How well do first-principles methods describe Nd4NiCd (F-43m)?

Lattice constant a. Calculations give 13.94 Å with PBE. In the lab it is 13.84 Å (Guinier powder X-ray diffraction).